We ran WC on sodium incorporated on the strontium sublattice (Na_Sr) in Sr2LaFeO6 (R-3) (1 out of 6) and found that its cell spin magnetic moment is 10 μB and its largest on-site spin moment is 2.421 μB.
We ran DFT (PBEsol) on chlorine incorporated on the oxygen sublattice (Cl_O) (next to 2 Ge and 1 Sn) in GeSnO4 (Cmmm) (1 out of 16) and found that its cell parameter a is 6.456 angstrom, its lattice parameter b is 6.858 angstrom, its c is 3.139 angstrom, its mean dopant–neighbour distance over the 3 closest atoms is 2.420 angstrom and its volume change per atom is 7.285 %.
When TiZrO4 (Pc) is calculated with PET-MAD-S 1.6 (machine-learned potential), the atomic volume is 11.0 Å^3/atom.
We ran DFT (PBEsol) on a SnSiGe2(11-20) slab (R3m) (H-passivated thin film, t = 4.1 Å) and found that its electron affinity (EA) is 3.12 eV.
We ran rev-vdW-DF2 on a sheet of CdSnI3Br (Cm) (1 layer) and found that its mh* (harmonic average over directions) is 0.830 m_0.
We ran PET-MAD-S 1.6 (machine-learned potential) on a Hf2ZrC3(010) slab (Immm) (film 6.9 angstroms in thickness) and found that its γ_surf is 1.85 J/m2.
When germanium incorporated on the phosphorus sublattice (Ge_P) in Al4PAs3 (Pmm2) (1-in-4 doping, with -2.4% equibiaxial strain parallel to (001)) is calculated with DFT (r2SCAN) (remark: doubtful: it includes the strain energy of another functional's geometry), the substitution energy is 2.55 eV.
When a RuWO5(010) slab (Amm2) (film 5.9 angstroms in thickness) is calculated with DFT-LDA, the vacuum work function is 5.28 eV.
We ran DFT (PBEsol) on a NbSiAs(100) slab (P4/nmm) (film 5.2 angstroms in thickness) and found that its mean NN distance is 2.568 angstrom, its film thickness measured between the outermost atomic centers is 3.464 angstrom and its minimum distance between any two atoms is 2.455 angstrom.
When thallium incorporated on the tin sublattice (Tl_Sn) (next to 4 Ge) in SnGeSi (P3m1) (1 out of 8) is calculated with DFT (r2SCAN), the electronic density of states near the Fermi level (within about 0.4 eV) is 0.124 states/eV per atom.
We ran PET-OMAD-S (machine-learned potential) on PtPd2Ni3Si3 (Amm2) and found that its atomic volume is 12.4 Å^3/atom.
When selenium incorporated on the phosphorus sublattice (Se_P) (site 2 of 2) in TaNbP2 (Pc) (1 out of 16) is calculated with DFT (r2SCAN), the calculated widest band gap in the vicinity of the Fermi level is 0.306 eV.
We ran optB88-vdW on a (010) thin film of NiCu5 (ca. 11 Å thick, outermost copper exchanged for iron) and found that its total magnetic moment per atom is 1.02 μ_B/atom.
When Pt2Pd3 (Immm) is calculated with EAM (force field), the G_VRH is 64.01 GPa and the isotropic Young's modulus in the Voigt–Reuss–Hill (VRH) scheme is 177.5 GPa.
When a neutral S vacancy (site 2 of 2) in SnSSe (P3m1) (24-atom cell, from the pure elements) is calculated with optB88-vdW (remark: doubtful: it includes the strain energy of another functional's geometry), the formation enthalpy is 1.49 eV.
When an In3AlP2As2(010) slab (Cm) (film 4.1 angstroms in thickness) is calculated with DFT (PBEsol), the mean NN distance is 2.436 angstrom, the film thickness measured between the outermost atomic centers is 3.102 angstrom and the minimum distance between any two atoms is 2.302 angstrom.
When InGa3Se3S (P3m1) is calculated with DFT-LDA (remark: doubtful: it includes the strain energy of another functional's geometry), the formation energy per atom is -0.53 eV atom⁻¹.
We ran DFT (PBE) on a Ga2AlAs2Sb(100) slab (I-4m2) (film 4.2 angstroms in thickness) and found that its ionization energy is 4.97 eV.
When chlorine incorporated on the oxygen sublattice (Cl_O) (next to 1 Ti) in macedonite (PbTiO3) (Cl doping level: 5.56%) is calculated with HSEsol, the cell spin magnetic moment is 0.999 μB and the largest on-site spin moment is 0.727 μB.
In the lab, Ge2SSe (alloy, Pnma) shows an ionisation energy of 5.6 eV (XPS). We ran HSE06@PBE on a sheet of Ge2SSe (P21/m) (2 layers) and found that its ionization energy is 4.86 eV.
In the lab, PbTe (cubic, Fm-3m) shows an electron affinity of 4.6 eV (298 K). We ran optB88-vdW on the (001) surface of rock-salt PbTe (Fm-3m) (12.9 Å film) and found that its electron affinity (EA) is 3.77 eV.
We ran DFT (PBEsol) on SnGeSi8 (P1) and found that its atomic volume is 21.5 Å^3/atom.
We ran TPSS on neutral antimony on the indium site (Sb_In) in InSbNi2O6 (R3) (40-atom supercell, elemental reference states) (remark: not the ground state; doubtful: it includes the strain energy of another functional's geometry) and found that its formation enthalpy is 1.44 eV.
When Ti substituting for Hf in HfZrCN (P3m1) (1 in 9) is calculated with DFT (r2SCAN), the electronic density of states near the Fermi level (within about 0.4 eV) is 0.294 states/eV per atom.